Simulation summary

[BLYP] lanthanum oxide bromide (No. 129) (remark: it relaxed far from the starting structure): theoretical band gap = 3.98 eV [lab value: optical gap = 5.35 eV (powder, diffuse reflectance edge)]
[r²SCANh] beta-gallium monosulfide, at the r2SCAN+rVV10 geometry: theoretical least direct gap = 2.85 eV [lab value: smallest direct gap = 2.92 eV (modulated reflectance at room temperature)]
[vdW-DF3-opt2] magnesium monoxide (No. 225): energy of formation = -2.93 eV per atom [lab value: formation enthalpy = -601.7 kJ/mol (298 K, Kubaschewski thermochemical tables)]
[HSE] powellite (calcium molybdenum oxide): theoretical band gap = 5.07 eV [lab value: band gap = 3.87 eV (powder, optical band gap)]
[HSE] orthorhombic lithium indium disulfide: volume = 22.9 Å³ per atom [lab value: volume = 22.43 Å³/atom (diffraction)]
[GGA-PBE] ferrous orthotitanate (No. 74) (remark: in the model cell's axes, which needn't be the real crystal's): elastic constant C11 = 204 GPa, elastic constant C12 = 116 GPa, elastic constant C13 = 131 GPa, elastic constant C33 = 212 GPa, elastic constant C44 = 39.4 GPa, elastic constant C66 = 27.2 GPa
[B3LYP] 3R-copper(I) ferrite: energy of formation = -1.35 eV per atom [lab value: formation enthalpy = -127.3 kcal/mol (single crystal, 298 K)]
[GGA-PBE] δ-diyttrium trisulfide: volume = 24.0 Å³ per atom [lab value: volume = 23.57 Å³/atom (293 K, diffraction)]
[optB86b-vdW] Ta4AlC3 (P63/mmc) (remark: without LO-TO splitting): top optical phonon = 680 cm⁻¹ [lab value: highest zone-centre phonon = 685 cm⁻¹ (α, highest Raman-active mode, E1g, Raman spectroscopy)]
[revPBE+D3] tetragonal potassium acid fluoride (remark: the highest polar mode's): TO phonon at Γ = 1408 cm⁻¹
[r²SCAN+rVV10] CaFe4Sb12 (Im-3): lattice constant a = 9.154 Å [lab value: a = 9.159 Å (polycrystal, powder X-ray diffraction)]
[optB86b-vdW] Mo3Mn2O8 (No. 186): net moment = 0.00 μB per atom
[HSE] AlB2-type TaB2 (P6/mmm): energy of formation = -0.71 eV per atom [lab value: formation enthalpy = -194.7 kJ/mol (298 K, calorimetry)]
[G₀W₀@r²SCAN] rhombohedral CsGeBr3 (R3m), on the r2SCAN+rVV10 structure: theoretical least direct gap = 2.24 eV
[r²SCANh] In3Gd (No. 221): lattice constant a = 4.632 Å [lab value: a = 4.61 Å (AuCu3 type, X-ray diffraction)]
[GGA-PBEsol] AlB2-type zirconium boride (No. 191): volume = 10.1 Å³ per atom [lab value: volume = 10.18 Å³/atom (diffraction)]
[optB86b-vdW] wurtzite beryllium monoxide: volume = 7.0 Å³ per atom [lab value: volume = 6.90 Å³/atom (diffraction)]
[RPBE] Al2Fe3Si4 (No. 63): energy of formation = -0.38 eV per atom
[HSEsol] alpha-Na2B4O7 (P-1): volume = 11.2 Å³ per atom [lab value: volume = 10.13 Å³/atom (diffraction)]
[PBE+D3] Os (P63/mmc): bulk modulus = 422 GPa [lab value: bulk modulus = 426 GPa]
[B3LYP] α-caesium chloride (remark: of the electrons alone, at long wavelengths): refractive index = 1.59, birefringence = 0.000 [lab value: refractive index = 1.712 (cubic, single crystal, at 300 nm, 298 K)]
[RPBE] β-plumbous fluoride: longitudinal speed of sound = 3.42 km/s, transverse speed of sound = 1.69 km/s, Debye temperature = 212 K [lab value: longitudinal speed of sound = 3.407 km/s (fluorite, 298 K, Hill average of single-crystal elastic constants, resonance), transverse speed of sound = 1.7 km/s (fluorite, single crystal, 298 K, Hill average of single-crystal constants, resonance), Debye temperature = 221.2 K (fluorite, 300 K, from elastic constants, from room-temperature elastic constants, Hill average, ultrasonic pulse)]
[r²SCAN+D4] Sn4As3 (No. 166) (remark: the same as without the splitting, since it is a metal in r²SCAN+D4): highest phonon at Γ with LO-TO splitting = 173 cm⁻¹
[HSEsol] sanbornite (barium disilicate): lattice constant a = 13.425 Å, lattice constant b = 7.646 Å, lattice constant c = 4.610 Å [lab value: a = 13.512, b = 7.69, c = 4.634 Å (diffraction, on the paper's own axes)]